| formula | space group | case | functional | remark | result | measured |
|---|---|---|---|---|---|---|
| PbLiOI | C2/m | neutral I_i center, periodic cell with 24 atoms | optB88-vdW | - | total spin magnetic moment of the cell 1 μ_B; highest spin magnetic moment among all atomic sites 0.236 μ_B | - |
| ordered GeS0.5Se0.5 | P2_1/m | two-dimensional crystal, number of layers: 3 | WC | - | E_vac − E_VBM 4.74 eV | GeS0.5Se0.5 (alloy, Pnma): ionisation energy 5.6 eV (XPS) |
| (001)-oriented MnP-type ZrTe surface | - | d_slab = 10.5 Å | DFT (PBE) | - | surface energy per unit area 1.03 J/m2 | - |
| InScO3 | R3c | - | DFT (PBE) | - | atomic volume 12.6 Å³ per atom | - |
| Zr2TiN3 | P-3m1 | - | DFT (PBE) | - | near-Fermi-level density of states (DOS, window half-width ≈ 0.2 eV) 0.343 states/eV per atom | - |
| (110)-oriented zincblende CdSe surface | - | d_slab = 8.7 Å | HSE06@PBE | - | calculated electronic band gap 2.10 eV | bulk CdSe (zincblende, F-43m): band gap 1.7 eV (300 K) |
| Co3Ti3Ge2Si | P3 | neutral V_Ge center (next to 6 Co and 3 Ti), periodic cell with 27 atoms | DFT (PBEsol) | - | avg. 1NN radial relaxation around the defect (+ outward, − inward) -0.216 Å; largest displacement of a host atom 0.520 Å | - |
| (111)-oriented vacancy-ordered double perovskite ZrCs2I6 surface | - | d_slab = 20.0 Å | WC | - | calculated electronic band gap 1.72 eV | - |
| CuAu7 | Fm-3m | Ni substituting for Au (next to 12 Au), 3.57% Ni | DFT (PBE) | - | near-Fermi-level density of states (DOS, window half-width ≈ 0.4 eV) 0.371 states/eV per atom | - |
| YScO3 | R3c | neutral V_Sc center, periodic cell with 30 atoms | DFT (PBEsol) | - | avg. 1NN radial relaxation around the defect (+ outward, − inward) 0.201 Å; largest displacement of a host atom 0.214 Å | - |
| RhCu | P-6m2 | - | DFT (PBE) | doubtful | near-E_F spin polarization -30.46 %; highest spin magnetic moment among all atomic sites 0.443 μ_B | - |
| Al5Ti2 | R-3m | neutral V_Al center (site 3 of 3), periodic cell with 28 atoms | DFT (PBEsol) | - | avg. 1NN radial relaxation around the defect (+ outward, − inward) -0.039 Å; largest displacement of a host atom 0.079 Å | - |
| ordered Ta0.4Nb0.6N | P-6m2 | Mo_Ta center, 1 out of 8 | r2SCAN+SOC | - | near-Fermi-level density of states (DOS, window half-width ≈ 0.4 eV) 0.075 states/eV per atom | - |
| ZnTa3Ga | Cmmm | - | DFT (PBEsol) | - | D_calc 13.98 g/cm3; average nearest-neighbor distance ⟨d_NN⟩ 2.529 Å; unit-cell parameter a 9.621 Å; b lattice parameter 9.679 Å; lattice constant c 3.458 Å; ⟨d_NN⟩ for Zn 2.366 Å | - |
| AlGa4InN6 | Cm | - | PBE0@PBE | - | calculated lowest direct bandgap 3.562 eV | - |
| NbSe2 | P6_3/mmc | neutral V_Se center (site 1 of 2), 36-site supercell, μ_Nb at the Nb-rich limit | MACE-MPA-0 (machine-learned potential) | doubtful: it includes the strain energy of another functional's geometry | E_form 0.83 eV | - |
| GeC | P6_3/mmc | two-dimensional crystal, thickness 1 layer | DFT-LDA | - | calculated electronic band gap 2.09 eV | - |
| AgPTe3 | C2/m | - | PBE+D3(BJ) | - | near-Fermi-level density of states (DOS, window half-width ≈ 0.4 eV) 0.246 states/eV per atom | - |
| NiFeN | P4/mmm | neutral V_Ni center, periodic cell with 24 atoms | DFT (r2SCAN) | - | near-Fermi-level density of states (DOS, window half-width ≈ 0.4 eV) 0.649 states/eV per atom; near-E_F spin polarization -19.27 %; total spin magnetic moment of the cell 23.18 μ_B; highest spin magnetic moment among all atomic sites 2.838 μ_B | - |
| (111)-oriented L12-ordered Au3Cu surface | - | d_slab = 6.9 Å | DFT (PBEsol) | - | surface energy per unit area 1.10 J/m2 | - |
| (100)-oriented IrNbSi surface | Pnma | d_slab = 9.6 Å | DFT (PBEsol) | - | WF 4.87 eV | - |
| WMoC | P21212 | - | DFT (PBE) | - | near-Fermi-level density of states (DOS, window half-width ≈ 0.4 eV) 0.520 states/eV per atom | - |
| HgGeN2 | P3m1 | - | AM05 | - | near-Fermi-level density of states (DOS, window half-width ≈ 0.4 eV) 0.169 states/eV per atom | - |
| sinoite (Si2N2O) | - | S_N center, 1 out of 12 | MACE-MPA-0 (machine-learned potential) | - | substitution energy E_sub 3.44 eV | - |